First-principles data

crystal, symmetry, case, method, result, observed
cubic GeTe, Fm-3m, -, r2SCAN+rVV10, net magnetic moment 0.00 μB/atom, -
WC-type ZrSe, P-6m2, -, PBEsol, shear modulus 79 GPa; Young's modulus 198 GPa, -
Dy3Ga4, Immm, -, r²SCAN, formation energy -0.76 eV/atom, -
NiTeO3, Pnma, -, HSE06, largest atomic moment 1.72 μB; magnetisation 0.00 T; lead of parallel spins over the best other order -21 meV per magnetic atom, "ordered moment = 1.88 μB (for Ni, along b, 2.5 K, neutron powder diffraction)"
LaDyIn2O6, Pmn21, -, r2SCAN+rVV10, formation energy -2.88 eV/atom, -
Sc2Mo, Cmcm, -, r²SCAN, "spin polarisation of the current, negative for the minority spin 0.00 %; lowest plasma frequency of any direction 1.72 eV; highest plasma frequency of any direction 2.61 eV; resistivity times mean free path 21.1 10⁻¹⁶ Ω m²; resistivity times mean free path, along the best axis 16.5 10⁻¹⁶ Ω m²; resistivity times mean free path, along the worst axis 31.6 10⁻¹⁶ Ω m²", -
ordered Mg0.75Zn0.25O, Pmn21, pair: Mg Zn, "PET-MAD, in a cluster expansion on structures that the potential relaxed and DFT didn't", share of antisites at 1000 K by a learned potential's cluster expansion 75 %; ordering energy by a learned potential's cluster expansion 1 meV per atom, -
In2Ga3P3S3, Pmm2, -, HSE06, calculated band gap 2.16 eV, -